Simulation summary

* W₂MgCaO₈ (space group #82): r2SCAN mean atomic volume 12 Å^3/atom
* Lu₂SiO₅ (lutetium monosilicate) (space group #141): r2SCAN mean atomic volume 14 Å^3/atom; vs lab value: Lu2SiO5 (C2/c): volume = 12.86 Å³/atom (293 K, diffraction)